{"compound": "ilmenite-type ZnSiO3", "space_group": "R-3", "system": "at 10 GPa", "method": "PBEsol", "static dielectric constant κ": 11.5}
{"compound": "rutile HfO2", "system": "at 2.5 GPa", "method": "r2SCAN", "V/N [Å³/atom]": 12.4, "observed": "HfO2 (P21/c) at ambient pressure: volume = 11.53 Å³/atom (diffraction)"}
{"compound": "AgCuY2Sr2Se6", "space_group": "Amm2", "method": "HSE06", "ΔHf [eV per atom]": -1.75}
{"compound": "Cu2MgSiS2Te2", "space_group": "C2", "method": "r2SCAN", "remark": "doubtful", "orientationally averaged effective hole mass (harmonic average) [mₑ]": 0.534}